Simulation summary

HSE06 run on TiCdMg2 (No. 123) finished: volume per atom = 19.7 Å³ per atom
SOGGA run on MnNi5Ga4 (No. 123), at 20 GPa finished: density of states N(E) averaged over approximately EF ± 0.2 eV = 0.500 states/eV per atom, spin polarization around the Fermi energy = -8.18 %, maximum spin magnetic moment on a single atom = 3.164 μ_B
r2SCAN run on Ga3Al5N7P (No. 156) finished: lattice parameter along the a axis = 3.203 angstrom, c = 21.05 angstrom, calculated density = 4.201 g/cm³, mean NN distance = 1.936 angstrom, minimum first-shell distance around Ga = 1.952 angstrom, longest Ga bond length in the first coordination shell = 2.195 angstrom
PBEsol run on VRe2 (No. 227) finished: single-crystal elastic constant C44 = 127.8 GPa, maximum spin magnetic moment on a single atom = 0.943 μ_B, Poisson's ratio (Hill) = 0.350, vL (polycrystal) = 5.120 km/s, vt (polycrystal) = 2.459 km/s, Debye temperature (elastic) = 331.4 K
PBEsol run on BaSi2 (No. 191) finished: formation energy per atom = -0.40 eV atom⁻¹ [experiment: BaSi2 (Pnma): formation enthalpy = -140 kJ/mol, or -0.484 eV/atom (powder, Knudsen effusion vapour pressures)]
PBEsol run on Y5N (R-3m) finished: density of states N(E) averaged over approximately EF ± 0.2 eV = 1.031 states/eV per atom, arithmetic mean of the Voigt and Reuss shear moduli = 27.82 GPa, Hill-averaged Young's modulus = 71.59 GPa, single-crystal elastic constant C11 = 115.8 GPa, single-crystal elastic constant C12 = 40.50 GPa, single-crystal elastic constant C13 = 19.21 GPa
SevenNet-l3i5+D3(BJ) (machine-learned potential) run on C8H32N4O16P4 (No. 82) finished: lowest zone-center optical phonon frequency (negative if imaginary) = 43.98 1/cm
optB88-vdW run on Y2LuHf3Ir6 (No. 71) finished: density of states N(E) averaged over approximately EF ± 0.4 eV = 0.638 states/eV per atom
HSE06 run on La2NiZnO6 (No. 12) finished: calculated minimum vertical band gap = 2.681 eV
PBEsol run on TiRuAl (No. 38), -1.5% uniaxial strain along [001] finished: volume per atom = 15.1 Å³ per atom
LDA run on Ni2Pd2Sn3 (No. 38), on the lattice of Ni2Cu2Sn3 finished: density of states N(E) averaged over approximately EF ± 0.2 eV = 0.524 states/eV per atom
LDA run on Fe (No. 225), +2.4% shear strain between [001] and [110] finished: calculated band-gap energy = 0.00 eV [experiment: unstrained Fe (Im-3m): band gap = 0 eV (a metal, no gap)]
r2SCAN run on SrMnSn3 (No. 221) (remark: not the ground state) finished: density of states N(E) averaged over approximately EF ± 0.4 eV = 0.739 states/eV per atom, maximum spin magnetic moment on a single atom = 3.283 μ_B
PBEsol run on MoWPt6Ge8 (No. 146) finished: volume per atom = 15.4 Å³ per atom
HSE06 run on Ti8Ir3Cu5 (No. 99) finished: formation energy per atom = -0.34 eV atom⁻¹
PBEsol run on PtNi4Al5 (P4/m), -2% biaxial strain in the (001) plane finished: volume per atom = 12.2 Å³ per atom